Calculated properties

With SevenNet-0 (machine-learned potential), we obtain for the (110) tetragonal Sr₄Mg₃Al surface in P4/mmm (14.3 Å thin film) a surface energy γ of 0.22 J/m2.
With BEEF-vdW, we obtain for a neutral In-on-Ag antisite (In_Ag) (5-fold site) in tetragonal La₂Ag₃Zn₄In in P4̄m2 (pure-element reservoirs, 30-atom supercell) (remark: doubtful: it includes the strain energy of another functional's geometry) a formation enthalpy of -0.07 eV.
Calculations on monoclinic Al₂In₄N₅As in Cm with r²SCAN yield an average distance d_avg from In to the 3 nearest atoms of 2.186 Å and an average distance d_avg from Al to the 3 nearest atoms of 1.911 Å.
With r²SCAN, we obtain for Ni substituting for Cu in LaScCu4 in Cmmm (1 in 16) a N(E) within ~0.4 eV of E_F of 0.644 states/eV per atom.
With r²SCAN, we obtain for the (100) tetragonal YPd₂Ge₂ surface in I4/mmm (6.3 Å thin film) an average nearest-neighbour interatomic distance of 2.579 Å, an extent of the slab's atomic coordinates along the surface normal of 4.657 Å and a minimum distance between any two atoms of 2.412 Å.
With DD-RSH-CAM, we obtain for Zn substituting for Mo in wolframite-type MgMoO4 in P2/c (1 in 4) (remark: doubtful) a theoretical largest gap near E_F of 3.089 eV. Experiment gives MgMoO4 (C2/m) an optical gap of 4.97 eV (the energy at which the edge's Urbach tails converge, from 100 to 500 K, by optical absorption, on a single crystal).
With PET-OMat-S (machine-learned potential), we obtain for the (112̄0) trigonal NiPt surface in P3m1 (5.3 Å thin film) a surface energy γ of 2.21 J/m2.
Calculations on tetragonal Sr₂Ca₂In₂N in I4₁/amd with r²SCAN yield a theoretical E_gap of 0.00 eV.
With PBEsol, we obtain for a neutral As vacancy (V_As) in trigonal YbZn₂As₂ in P3̄m1 (supercell of 30 atoms) (remark: doubtful) a N(E) within ~0.4 eV of E_F of 2.444 states/eV per atom.
Calculations on a neutral Sc vacancy (site 3 of 3) in Y4Sc3InN8 in R3m (48-atom cell) with r²SCAN (remark: doubtful: the moment doesn't fit the electron count, so bands are partly filled on this k-mesh) yield a total spin magnetic moment of the cell of 2.625 Bohr magnetons and a max. atomic spin moment m_s of 0.342 Bohr magnetons.
With PBEsol+DMFT, we obtain for the (101) tetragonal CoAg₂Cu₂ surface in I4/mmm (8.1 Å thin film) a largest lasting magnetic moment of any d shell in the paramagnetic regime of 1.702 Bohr magnetons and a maximum short-time (τ = 0) d-shell moment of 1.873 Bohr magnetons.
Calculations on a substitutional C impurity at the S site (C_S) in tetragonal Cu₂ZnSnS₄ in I4̄ (1 in every 16 substituted) with vdW-DF2 (remark: doubtful: it includes the strain energy of another functional's geometry) yield a ΔE_sub of 3.90 eV.
With EAM (force field), we obtain for Co12CuPd3 in P-6m2 a Debye temperature from elastic constants of 354.6 K.
Calculations on a sheet of monoclinic SbS₂ in C2/m (1-layer) with r2SCAN+D3(BJ) yield a cleaving energy of 0.39 J/m2.
With PBEsol, we obtain for tetragonal ZrNiSi in I4/mmm a mean atomic volume of 14.8 Å3/atom.
With r2SCAN+rVV10, we obtain for tetragonal ZrTiV₄Ge₄ in P4/m (remark: doubtful: it includes the strain energy of another functional's geometry) an E_mix (ref. TiV₂Ge₂ and ZrV₂Ge₂, both P4/mbm) of 7.199 meV per atom.
Calculations on the (010) monoclinic InGaAl₃Sb₅ surface in Cm (8.8 Å thin film) with HSE06 yield an average nearest-neighbour interatomic distance of 2.672 Å, an extent of the slab's atomic coordinates along the surface normal of 7.310 Å and a minimum distance between any two atoms of 2.638 Å.
Calculations on the (110) tetragonal Nb₂Ru₃In surface in P4/mmm (6.7 Å thin film) with BEEF-vdW yield a work function φ of 4.71 eV.
Calculations on monoclinic Ca₃Ag₂Ge₄ in C2/m with r²SCAN (remark: doubtful: the k-mesh, or the interpolation on it, may be too coarse) yield a lattice constant a of 11.20 Å, a unit-cell edge length b of 4.304 Å and a lattice constant c of 8.588 Å.
Calculations on monoclinic Ni₂Sn₂Sb in P2₁/m with PBEsol (remark: without LO-TO splitting) yield a maximum zone-center phonon frequency (no LO-TO splitting) of 228 cm⁻¹.
Calculations on the (010) monoclinic NaAuI₃ surface in C2/m (8.1 Å thin film) with PBEsol yield an E_vac − E_CBM of 5.24 eV.
With TM, we obtain for the (100) surface of Hf2Au3 in P4/nmm (7.0 Å film) a N(E) within ~0.2 eV of E_F of 0.648 states/eV per atom.
With MACE-MPA-0 (machine-learned potential), we obtain for the (001) surface of Sr5Se4Te in I4/m (12.6 Å film) a surface energy γ of 0.32 J/m2.
Calculations on a (0001) film of CoNi₂ (approximately 12 Å thick, {111} in cubic notation, with copper replacing the outermost nickel) with LDA yield a work function φ of 5.32 eV.